Ca2AgGe2 (C2/m); r²SCAN; magnetic moment per atom: 0.00 Bohr magnetons per atom
ZnMn2Se4 (Fd-3m); r²SCAN; magnetic moment per atom: 1.14 Bohr magnetons per atom
MgCu4In (F-43m); PBEsol; magnetic moment per atom: 0.00 Bohr magnetons per atom
cubic EuTiO3; r²SCAN (remark: the magnetic order is undecided); magnetic moment per atom: 0.00 Bohr magnetons per atom [lab value: EuTiO3 (perovskite, slightly tetragonal at low temperature, I4/mcm): saturation moment per atom = 1.346 μB (powder, SQUID magnetometry)]
MoPt15B16 (Cm); r²SCAN; magnetic moment per atom: 0.00 Bohr magnetons per atom
MgRh6Si4 (P-6m2); r²SCAN; magnetic moment per atom: 0.00 Bohr magnetons per atom
murdochite-type Ni6MnO8; r2SCAN+U+rVV10 (remark: the magnetic order is undecided); magnetic moment per atom: 0.20 Bohr magnetons per atom
TiTa3 (Fm-3m); r²SCAN; magnetic moment per atom: 0.29 Bohr magnetons per atom
SrHfN2 (P4/nmm); r²SCAN; magnetic moment per atom: 0.00 Bohr magnetons per atom
CaYCu3 (Cmcm); r²SCAN; magnetic moment per atom: 0.00 Bohr magnetons per atom
ScWN3 (R3c); r²SCAN; magnetic moment per atom: 0.00 Bohr magnetons per atom
CaYBiS4 (P2/m); r2SCAN+rVV10; magnetic moment per atom: 0.00 Bohr magnetons per atom
SrMgAg (Pnma); r²SCAN; magnetic moment per atom: 0.00 Bohr magnetons per atom
SrZnFe(PO4)2 (P-1); HSE06 (remark: the magnetic order is undecided); magnetic moment per atom: 0.00 Bohr magnetons per atom
Ga2BiP (P-4m2); r2SCAN+rVV10; magnetic moment per atom: 0.00 Bohr magnetons per atom
MnIr2 (C2/m); r²SCAN; magnetic moment per atom: 0.00 Bohr magnetons per atom
GaAs3O6 (Cmc2_1); r2SCAN+U; magnetic moment per atom: 0.00 Bohr magnetons per atom
Sc5S6 (C2/m); r²SCAN; magnetic moment per atom: 0.00 Bohr magnetons per atom
CdGeO3 (C2/c); HSE06; magnetic moment per atom: 0.00 Bohr magnetons per atom
Bi2CdTiO6 (R3); HSE06; magnetic moment per atom: 0.00 Bohr magnetons per atom
Bi24RuAs7S48 (P1); r2SCAN+rVV10 (remark: the magnetic order is undecided); magnetic moment per atom: 0.01 Bohr magnetons per atom
Cu8In7AlSe8S8 (C2); HSEsol; magnetic moment per atom: 0.00 Bohr magnetons per atom
La9Ni5O19 (Fmm2); r2SCAN+U; magnetic moment per atom: 0.00 Bohr magnetons per atom
GaAlSb2 (I-42d); HSE06+D3; magnetic moment per atom: 0.00 Bohr magnetons per atom
Hf2Co3Ni4 (Fmmm); r²SCAN (remark: the magnetic order is undecided); magnetic moment per atom: 0.00 Bohr magnetons per atom
CdHf2N3 (Pnma); r²SCAN; magnetic moment per atom: 0.00 Bohr magnetons per atom
CsSrAsTe3 (P21/c); r2SCAN+rVV10; magnetic moment per atom: 0.00 Bohr magnetons per atom
Y8Sc18VN27 (C2/m); r2SCANh (remark: the magnetic order is undecided); magnetic moment per atom: 0.04 Bohr magnetons per atom
MnSb2O6 (P-31m); r2SCAN+U; magnetic moment per atom: 0.00 Bohr magnetons per atom [lab value: saturation moment per atom = 0.5444 μB (powder, in a saturating field, 2.4 K, pulsed-field magnetisation up to 25 T)]
HfCr47C48 (P-62m); r²SCAN; magnetic moment per atom: 0.00 Bohr magnetons per atom
TbZn3P3 (P6_3/mmc); r²SCAN (remark: 4f moments left out); magnetic moment per atom: 0.00 Bohr magnetons per atom
Li2CaAu3 (P6_3/mmc); r²SCAN; magnetic moment per atom: 0.00 Bohr magnetons per atom